Computed values

Crystal; Symmetry; Method; Volume [Å³/atom]; expt.
MnPF6; R-3; r2SCAN+U; 14.6; -
GaKF4; Cmc2_1; DFT (r2SCAN); 14.3; GaKF4 (Pnma): volume 14.56 Å³/atom (diffraction)